Calculated properties

## Cs3PBr6 [Fm-3m]
B3LYP results
calculated band gap: 3.77 eV

## AuSbS2 [C2/m], at 2 GPa
DFT (PBE) results
remark: doubtful
average band velocity magnitude at E_F: 8.191 10⁵ m/s

## Sr2CaWO6 [Pmmn]
TPSS results
calculated minimum direct energy gap: 3.042 eV
experiment: Sr2CaWO6 (double perovskite, P21/c): band gap = 3.51 eV (powder, optical gap quoted from earlier work)

## SnGeSe2 [Pmc2_1], -1.5% (001) biaxial strain
rev-vdW-DF2 results
lattice constant a: 3.970 Å
b: 4.381 Å
c-axis length: 11.37 Å
crystallographic density D_x: 5.867 g/cc
mean NN distance: 2.631 Å
smallest first-neighbour distance of selenium: 2.553 Å

## Sr2GaTaO6 [I4/m], +1% (001) biaxial strain
HSE06@PBE results
calculated minimum direct energy gap: 5.890 eV

## Cu3TaSe2S2 [Cmm2], -1% (001) biaxial strain
DFT (PBE) results
strain energy: 1.444 meV per atom
average in-plane stress (tensile positive): -0.982 GPa

## Bi4Sb2Te9 [C2/m], -3% uniaxial strain along [010]
B3LYP results
calculated minimum direct energy gap: 0.672 eV

## SnSi3 [P-4m2]
revTPSS results
C44: 54.94 GPa
Poisson's ratio (Hill): 0.247
calculated Vickers hardness (empirical relation): 6.933 GPa
v_L (polycrystal): 6.160 km/s
isotropic aggregate V_S: 3.573 km/s
θ_D from elastic constants: 412.6 K

## antifluorite Mg2Pb, +1% [110] uniaxial strain
DFT (PBE) results
D(E) averaged from about 0.2 eV below to about 0.2 eV above E_F: 0.101 states/eV per atom
strain energy: 0.791 meV per atom
σ_uniaxial (tensile > 0): 0.476 GPa

## A15 Mo3Ir, +1.5% (110) biaxial strain
r2SCAN meta-GGA results
crystallographic density D_x: 12.76 g/cc
mean NN distance: 2.562 Å
smallest first-neighbour distance of iridium: 2.759 Å
largest Ir–ligand distance in the first coordination shell: 2.813 Å
ε_⊥ (normal to the (110) plane): -1.422 %

## Hf4ZrW3C8 [Cm]
DFT (PBEsol) results
lattice constant a: 20.83 Å
b: 3.185 Å
c-axis length: 5.543 Å
crystallographic density D_x: 13.18 g/cc
mean NN distance: 2.210 Å
interaxial angle β in the conventional cell: 95.37 °

## ScInGaAlS6 [R3], -1.5% (11-20) biaxial strain
PET-OMAD-S+D3(BJ) (machine-learned potential) results
mean atomic volume: 18.5 Å³ per atom

## GeSi2 [Imma]
DFT (PBEsol) results
lattice constant a: 3.893 Å
b: 11.68 Å
c-axis length: 5.507 Å
crystallographic density D_x: 3.416 g/cc
mean NN distance: 2.368 Å

## Pt2GeSi [P4/mmm]
r2SCAN meta-GGA results
D(E) averaged from about 0.2 eV below to about 0.2 eV above E_F: 0.393 states/eV per atom
average band velocity magnitude at E_F: 8.496 10⁵ m/s

## Ru3Rh [Pmm2]
PET-OMat-S (machine-learned potential) results
ΔH_f: 0.01 eV per atom

## BaPbZr2O6 [Pmm2], +1% [010] uniaxial strain
DFT (PBEsol) results
mean atomic volume: 14.7 Å³ per atom